DFT results

HfPtSSe₃ (space group #156)
functional: PBEsol+D3(BJ)-ATM
heat of formation: -0.93 eV atom⁻¹

BeNi2O4 (space group Fd-3m)
functional: PBE+U
heat of formation: -1.51 eV atom⁻¹

ScInO₃ (space group #161)
functional: DFT-PBE
heat of formation: -2.52 eV atom⁻¹

AlN (space group #225)
functional: PET-MAD-S 1.6 (machine-learned potential)
heat of formation: -1.49 eV atom⁻¹
measured: AlN (P63mc): formation enthalpy -318 kJ/mol (298 K, Kubaschewski thermochemical tables)

B2 ZrRu
functional: DFT-PBEsol
heat of formation: -0.64 eV atom⁻¹
measured: formation enthalpy -150 kJ/mol (calorimetry)

KAgTa₂O₆ (space group #155)
functional: DFT-PBE
remark: doubtful
heat of formation: -2.41 eV atom⁻¹

W₂PtNi (space group #12)
functional: DFT (r2SCAN)
remark: doubtful: it includes the strain energy of another functional's geometry
heat of formation: 0.12 eV atom⁻¹

ordered AlP₀.₅As₀.₅ (space group #160)
functional: PBE+D3(BJ)
heat of formation: -0.52 eV atom⁻¹

cubic BiO₂
functional: DFT-PBEsol
heat of formation: -0.92 eV atom⁻¹

AsP₄TaO₁₀ (space group #7)
functional: DFT (r2SCAN)
heat of formation: -1.77 eV atom⁻¹

ordered LaSe₀.₇₅S₀.₂₅ (space group #221)
functional: DFT-PBE
heat of formation: -2.02 eV atom⁻¹

ordered In₀.₅Ga₀.₅Se₀.₇₅Te₀.₂₅ (space group #156)
functional: DFT (r2SCAN)
remark: doubtful: it includes the strain energy of another functional's geometry
heat of formation: -0.57 eV atom⁻¹